DFT results

Within r2SCAN+DMFT at 600 K with a fixed double counting, hexagonal Co2B in P6222 (double counting: fixed, kelvin: 600) is found to have a percentage of magnetic-ion-derived states at the poorer edge of the DMFT gap Eg, reported as 0 if Eg is zero or set by a wide band of 0.00 %.
Within DFT (r2SCAN), orthorhombic Sr4ZnO5 in Pca21 (non-spin-polarized) is found to have a calculated density of 5.10 g/cm3 and a cohesive energy of 4.98 eV per atom.
NbFe2Au7 in P4/mmm was studied in DFT (r2SCAN), where its maximum local moment m_max equals 3.21 Bohr magnetons, its saturation magnetization equals 0.00 T, its absolute value of the spin polarization at EF equals 0.00 % and its energy of the lowest non-ferromagnetic order relative to the ferromagnetic state equals -4 meV per magnetic atom.
Cs3MgInSn3 in Pmn21 was studied in DFT (r2SCAN), where its volume per atom equals 46.3 A^3/atom.
tetragonal Zr21S8 in I4/m was studied in DFT (r2SCAN), where its volume per atom equals 19.9 A^3/atom.
Within r2SCAN+rVV10, orthorhombic PtCu2P2 in Cmc21 is found to have a theoretical band gap Eg of 0.00 eV.
Within the learned potential PET-MAD, at its own relaxed structure and not DFT's, orthorhombic Y2O3 in Fddd is found to have a volume after relaxation with a machine learning potential of 16.29 A^3/atom, a formation energy from a machine learning potential at its own optimized geometries of -3.678 eV per atom and a ML-potential decomposition energy (negative if stable, all structures relaxed with the same potential) of 216 meV atom⁻¹. When Y2O3 (C) is measured, the formation enthalpy is -1905.3 kJ/mol, or -3.9494 eV/atom (298 K). When Y2O3 (Ia-3) is measured, the volume is 14.91 Å³/atom (diffraction).
Within AMSET (on r2SCAN's bands), rhombohedral ZnGa4As4S in R3m is found to have an electron drift mobility in the PV cell of 3238.0 cm² V⁻¹ s⁻¹ and a μh in the photovoltaic cell of 266.0 cm² V⁻¹ s⁻¹.
Within r2SCAN+rVV10, rhombohedral CaHgPoTe in R3m (non-spin-polarized) is found to have a volume per atom of 31.6 A^3/atom.
Within DFT (r2SCAN), orthorhombic RuOs2O6 in Pnnm is found to have a net magnetization of 0.00 Bohr magnetons per atom.
monoclinic Ag2InI5 in C2 was studied in hybrid DFT (HSE06), where its theoretical smallest direct band-gap energy Eg,dir equals 2.33 eV.
MgSiO3 perovskite was studied in diffusion Monte Carlo on cohesion (with LDA's fixed nodes), where its DMC atomization energy per atom equals 5.84 eV per atom.
Within r2SCAN+rVV10, triclinic Cr2RuS5 in P-1 is found to have a net magnetization of 0.00 Bohr magnetons per atom.
Within hybrid DFT (HSE06), Cd3Cr9TeS15 in Pm is found to have a theoretical band gap Eg of 1.21 eV.
The (10-17) surface plane of rhombohedral ScZrTa4C4 in R-3m was studied in DFT (r2SCAN), where its surface formation energy equals 2.56 J m⁻².
monoclinic LiOH·H2O in C2/m was studied in r2SCAN+rVV10, where its modulus of elasticity in shear equals 17 GPa and its elastic modulus (E) equals 45 GPa.
liebenbergite (Ni2SiO4) was studied in DFT (r2SCAN), where its calculated density equals 4.95 g/cm3, its energy above the convex hull of competing phases equals 6 meV atom⁻¹ and its cohesive energy equals 5.58 eV per atom. Measurements on it find a density of 4.921 g/cm³ (olivine, X-ray cell).
trigonal MnNi2Bi in P-3m1 was studied in PET-OMat, harmonic, on a structure that the potential relaxed and DFT didn't, where its lowest Γ-point optical phonon frequency from a machine-learned potential (negative if imaginary) equals 9 1/cm, its highest Γ-point phonon frequency without LO-TO splitting (machine-learning potential) equals 250 1/cm, its minimum phonon frequency over cell-doubling q-points with a machine-learned interatomic potential (negative values denote imaginary frequencies) equals 4 1/cm, its most negative phonon frequency (MLIP, 0 if no imaginary modes) equals 0 1/cm, its highest phonon wavenumber calculated with a machine-learning force field equals 264 1/cm and its mean phonon frequency ⟨ω⟩ (MLIP) equals 150 1/cm.
Within r2SCAN+D4, trigonal Bi6Po2Te4Se3 in P-3m1 is found to have a volume per atom of 33.6 A^3/atom.
orthorhombic BaZrSnO5 in Imm2 was studied in DFT (r2SCAN), where its calculated density equals 6.26 g/cm3, its energy above the convex hull of competing phases equals 51 meV atom⁻¹ and its cohesive energy equals 6.06 eV per atom.
triclinic Cu8Fe4Sc4Sn2O21 in P1 was studied in r2SCAN+U, where its volume per atom equals 12.1 A^3/atom.
PtHfTeSe6 in P2/m was studied in r2SCAN+rVV10, where its calculated density equals 7.33 g/cm3, its energy above the convex hull of competing phases equals 86 meV atom⁻¹ and its cohesive energy equals 4.09 eV per atom.
Within r2SCAN+rVV10, Cr2SnBi4 in P4/mmm is found to have an E_form of 0.14 eV per atom.
Within DFT (r2SCAN), tetragonal ZnPtO2 in P42/mmc is found to have an E_form of -0.98 eV per atom.